Calculated properties

InGaO3 (P63/mmc), +1.6% biaxial strain in the (0001) plane
functional: DFT-LDA
volume: 11.4 A^3/atom
experimental value: unstrained InGaO3 (P63/mmc): volume 11.42 Å³/atom (diffraction)

In2SbBi (P4mm), +1.2% biaxial strain in the (110) plane
functional: DFT-LDA
volume: 28.7 A^3/atom

Ti2NbVO8 (Immm), -1.6% biaxial strain in the (010) plane
functional: PET-OMat-S (machine-learned potential)
volume: 10.9 A^3/atom

Ag2ClBr (Amm2)
functional: GGA-PBEsol
volume: 21.2 A^3/atom

wurtzite cadmium monosulfide, -1% biaxial strain in the (0001) plane
functional: Stillinger-Weber (force field)
volume: 24.5 A^3/atom
experimental value: unstrained CdS (P63mc): volume 25.12 Å³/atom (diffraction)

bcc lanthanum metal, at 1 GPa
functional: SCAN
volume: 36.8 A^3/atom
experimental value: La (Fm-3m) at ambient pressure: volume 37.13 Å³/atom (diffraction)

Zn5SSe2Te2 (R3m)
functional: PET-OMAD-S (machine-learned potential)
volume: 23.9 A^3/atom

trinickel boride (Pnma)
functional: r²SCAN
volume: 9.2 A^3/atom
experimental value: volume 9.48 Å³/atom (293 K, diffraction)

cadmium monoxide (F-43m)
functional: optB88-vdW
volume: 16.8 A^3/atom
experimental value: CdO (Fm-3m): volume 12.95 Å³/atom (diffraction)

ordered Sc0.5In0.5N (C2/m), +2.25% biaxial strain in the (001) plane
functional: MACE-MPA-0 (machine-learned potential)
volume: 12.6 A^3/atom

HfZr2SnO8 (Amm2), -0.5% biaxial strain in the (010) plane
functional: GGA-PBE
volume: 11.6 A^3/atom

cubic lanthanum aluminium oxide
functional: PBE+D3(BJ)
volume: 10.8 A^3/atom
experimental value: volume 11.11 Å³/atom (diffraction)